tetragonal ordered In0.25Ga0.25Al0.5Sb (space group I-4) by DFT-r2SCAN → density 4.917 g/cm³, mean distance to the nearest neighbour 2.690 Å, lattice constant a 6.257 Å, lattice constant c 12.52 Å, mean distance from the Sb site to its 4 nearest neighbours 2.711 Å
cubic PdScAs (space group F-43m) by DFT-r2SCAN → density 6.609 g/cm³, mean distance to the nearest neighbour 2.643 Å, lattice constant a 6.104 Å, mean distance from the As site to its 4 nearest neighbours 2.643 Å
monoclinic ordered Ba0.5Sr0.5N3Cl (space group Pm) by DFT-HSE06 → density 3.410 g/cm³, mean distance to the nearest neighbour 1.879 Å, lattice constant a 5.509 Å, lattice constant b 4.402 Å, lattice constant c 7.775 Å, β of the conventional cell 101.2 °
cubic NbGaBa2O6 (space group Fm-3m) by DFT-r2SCAN → density 6.755 g/cm³, mean distance to the nearest neighbour 2.175 Å, lattice constant a 8.064 Å, mean distance from the Nb site to its 6 nearest neighbours 2.003 Å
tetragonal Ru2IrNb3 (space group P4/mmm) by DFT-r2SCAN → density 11.72 g/cm³, mean distance to the nearest neighbour 2.736 Å, lattice constant a 2.992 Å, lattice constant c 10.65 Å, mean distance from the Ru site to its 12 nearest neighbours 2.822 Å
cubic TiK3NaS4 (space group P-43m) by DFT-r2SCAN → density 1.302 g/cm³, mean distance to the nearest neighbour 2.737 Å, lattice constant a 7.390 Å, mean distance from the K site to its 4 nearest neighbours 3.021 Å
BaPdSb (space group P-6m2) by DFT-r2SCAN → density 6.707 g/cm³, mean distance to the nearest neighbour 2.979 Å, lattice constant a 4.601 Å, lattice constant c 4.937 Å, mean distance from the Sb site to its 3 nearest neighbours 2.656 Å
CaPd2P4 (space group I4/mmm) by DFT-r2SCAN → density 4.719 g/cm³, mean distance to the nearest neighbour 2.367 Å, lattice constant a 6.976 Å, lattice constant c 5.448 Å, mean distance from the Ca site to its 24 nearest neighbours 3.623 Å
tetragonal GaSc2YO (space group P4/mmm) by DFT-r2SCAN → density 4.928 g/cm³, mean distance to the nearest neighbour 2.397 Å, lattice constant a 4.377 Å, lattice constant c 4.654 Å, mean distance from the O site to its 6 nearest neighbours 2.235 Å
trigonal Zn2SrAs2 (space group P-3m1) by DFT-PBEsol → density 5.588 g/cm³, mean distance to the nearest neighbour 2.641 Å, lattice constant a 4.191 Å, lattice constant c 7.193 Å, mean distance from the As site to its 4 nearest neighbours 2.539 Å [experimental value: a = 4.223, c = 7.268 Å (powder X-ray diffraction)]
hexagonal TaWS2Se2 (space group P-6m2) by r2SCAN+D3(BJ) → density 8.141 g/cm³, mean distance to the nearest neighbour 2.498 Å, lattice constant a 3.303 Å, lattice constant c 12.67 Å, mean distance from the Ta site to its 6 nearest neighbours 2.560 Å
orthorhombic CuTi3B4 (space group Pmmm) by DFT-r2SCAN → density 5.245 g/cm³, mean distance to the nearest neighbour 2.032 Å, lattice constant a 3.013 Å, lattice constant b 3.277 Å, lattice constant c 8.026 Å, mean distance from the Cu site to its 2 nearest neighbours 2.232 Å
Cu2SiO4 (space group I-42d) by DFT-PBEsol → density 4.670 g/cm³, mean distance to the nearest neighbour 1.726 Å, lattice constant a 6.984 Å, lattice constant c 6.390 Å, mean distance from the Cu site to its 4 nearest neighbours 1.935 Å
La3NiAg2 (space group P4/mmm) by DFT-PBEsol → density 7.812 g/cm³, mean distance to the nearest neighbour 3.126 Å, lattice constant a 3.612 Å, lattice constant c 11.26 Å, mean distance from the La site to its first shell of neighbours 3.350 Å
monoclinic AlGa3N3As (space group Pm) by DFT-PBEsol → density 5.430 g/cm³, mean distance to the nearest neighbour 2.006 Å, lattice constant a 5.482 Å, lattice constant b 3.337 Å, lattice constant c 5.903 Å, β of the conventional cell 90.62 °
rhombohedral HfHgF6 (space group R-3) by DFT-PBEsol → density 5.537 g/cm³, mean distance to the nearest neighbour 2.036 Å